First-principles data

Compound	Symmetry	Case	Method	Remark	Result	expt.
monoclinic MgLiCsS2	No. 12	-	DFT-HSE06	-	lowest optical phonon at the zone centre (negative if imaginary) 40.71 cm⁻¹	-
monoclinic SnIn4	No. 12	(001) in-plane biaxial strain of -1.5%	AM05	doubtful	energy relative to the unstrained cell 3.995 meV/atom	-
SrRhGa	P4/nmm	-0.75% biaxial strain in the (001) plane	DFT-PBEsol	-	volume 23.0 Å³/atom	-
chalcopyrite AgInSe2	I-42d	-	DFT-r2SCAN	-	volume 28.1 Å³/atom	volume = 27.00 Å³/atom (diffraction)
orthorhombic Ag4CaP2	No. 65	(001) in-plane biaxial strain of +1.6%	DFT-r2SCAN	-	lowest optical phonon at the zone centre (negative if imaginary) 63.25 cm⁻¹	-
rhombohedral LuRbTe2	No. 166	-	DFT-PBEsol	without LO-TO splitting	top optical phonon 144 cm-1	-
tetragonal CuSbSiTe4	No. 82	-	DFT (LDA)	doubtful: it includes the strain energy of another functional's geometry	energy of formation 0.11 eV/atom	-
TaNO	C2/m	-1.6% biaxial strain in the (001) plane	DFT-r2SCAN	-	lattice constant a 12.85 Å; lattice constant b 3.795 Å; lattice constant c 6.776 Å; density 8.879 g/cm³; mean distance to the nearest neighbour 1.930 Å; shortest distance from Ta to its first shell of neighbours 1.894 Å	TaNO (C2/m): a = 12.931, b = 3.874, c = 6.698 Å (powder X-ray diffraction, on the paper's own axes)
monoclinic Al3InP2Sb2	No. 8	+2% (001) biaxial strain, out-of-plane dimension fixed	DFT-PBEsol	-	lowest optical phonon at the zone centre (negative if imaginary) 53.60 cm⁻¹	-
In5Al2As7	R3m	-	PET-OMat-S (machine-learned potential)	-	bulk modulus 53 GPa	-
rhombohedral CsHS	No. 160	-	DFT-PBEsol	-	computed band gap 3.08 eV	-
triclinic AsTeS2	No. 1	-	rMGGAC	-	computed smallest direct gap 1.095 eV	-
thortveitite (Sc2Si2O7)	No. 12	-	evGW0@r²SCAN	-	computed band gap 8.04 eV	-
Ba2LaRuO6	R-3	-0.75% biaxial strain in the (0001) plane	r²SCAN+rVV10	not the ground state	net moment 0.30 μB/atom	-
cubic Rb4ClBr3	No. 221	-2.4% [110] uniaxial strain	DFT-HSE06	without LO-TO splitting	top optical phonon 95 cm-1	-
trigonal Pd2ZrP2	No. 164	-	MS-B86bl	-	energy of formation -0.84 eV/atom	-
orthorhombic PdFrO2	No. 63	-	DFT-r2SCAN	-	lowest optical phonon at the zone centre (negative if imaginary) 41.82 cm⁻¹	-
tetragonal Pt2Ti2SiGe	No. 115	-	DFT-PBEsol	-	shear modulus (Hill average) 69.05 GPa; Young's modulus (Hill average) 183.0 GPa; highest zone-centre vibration of the computed cell 357.1 cm⁻¹; energy of mixing from TiPtGe and TiPtSi in the F-43m structure -1.245 meV/atom; Poisson's ratio (Hill average) 0.325; longitudinal speed of sound in a polycrystal 5.270 km/s	-
tetragonal Al2ZnW	No. 119	-	DFT-PBEsol	-	bulk modulus 159 GPa	-
monoclinic HgPb2MgTe4	No. 6	same cell size and shape as MgCd2HgTe4	vdW-DF2	-	computed band gap 0.00 eV	-
monoclinic Te4AsP3Se2	No. 8	-	rVV10	-	volume 26.9 Å³/atom	-
tetragonal In2CdTe4	No. 87	-	PBEsol+D3(BJ)	-	volume 30.9 Å³/atom	In2CdTe4 (I-4): volume = 34.10 Å³/atom (diffraction)
L10 IrTa	-	+0.5% [100] uniaxial strain	PBEsol+SOC	-	computed band gap 0.00 eV	-
hexagonal CuAgBa	No. 187	-	r²SCAN+D3(BJ)-ATM	-	density of states within about 0.2 eV of the Fermi level 0.416 states/eV per atom; mean Fermi velocity 5.609 10⁵ m/s; Drude plasma energy (mean over directions) 4.085 eV; Drude plasma energy (in the basal plane) 4.419 eV; Drude plasma energy (along c) 3.317 eV; resistivity times mean free path, ρλ (mean over directions) 21.44 10⁻¹⁶ Ω m²	-